In2BAs3 in P3m1 (+1% uniaxial strain along [0001]) was studied in MACE-MPA-0 (machine-learned potential), where its volume equals 24.7 Å³/atom. ordered In0.5Ga0.5Sb in P3m1 (-1% uniaxial strain along [11-20]) was studied in PBEsol, where its mean transverse strain equals 0.255 %. MoRu11 in R32 (-1% uniaxial strain along [1-100]) was studied in PBE, where its volume equals 13.8 Å³/atom. InAl2P3 in I-4m2 was studied in LAK (remark: doubtful: it includes the strain energy of another functional's geometry), where its formation energy equals -0.64 eV/atom. Cd2WC2 in Imm2 was studied in PBEsol, where its density equals 7.821 g/cm³, its mean distance to the nearest neighbour equals 2.153 Å, its lattice constant a equals 3.053 Å, its lattice constant b equals 8.326 Å, its lattice constant c equals 7.227 Å and its mean distance from the W site to its 4 nearest neighbours equals 2.069 Å. AlGaN2 in P4/mmm (+1% uniaxial strain along [110], other dimensions held) was studied in PBE+D3(BJ), where its static dielectric constant equals 32.5. Within SevenNet-0 (machine-learned potential), TaNbMoP3 in R3 is found to have a volume of 15.5 Å³/atom. VSnTe4 in P3m1 (no spin) was studied in LDA (VWN), where its density of states within about 0.4 eV of the Fermi level equals 0.955 states/eV per atom. Experiment gives Cu2ZnSnS4 (I-4) a formation enthalpy of -467.6 kJ/mol. Within LDA, Cu2ZnSnS4 in P4mm (remark: doubtful: it includes the strain energy of another functional's geometry) is found to have a formation energy of -0.17 eV/atom. Y2Sc2InN5 in R3m was studied in PBEsol, where its lattice constant a equals 3.314 Å, its lattice constant c equals 40.02 Å, its density equals 5.921 g/cm³, its mean distance to the nearest neighbour equals 2.314 Å, its shortest distance from Y to its first shell of neighbours equals 2.358 Å and its longest distance from Y to its first shell of neighbours equals 2.399 Å. Ti8O13 in R-3 was studied in PBE, where its lattice constant a equals 7.780 Å, its lattice constant c equals 14.06 Å, its density equals 3.995 g/cm³ and its mean distance to the nearest neighbour equals 1.949 Å. tetragonal Cu2CdGeSe4 (+0.75% biaxial strain in the (110) plane) was studied in PBEsol, where its energy relative to the unstrained cell equals 0.817 meV/atom and its mean in-plane stress, positive in tension equals 0.824 GPa.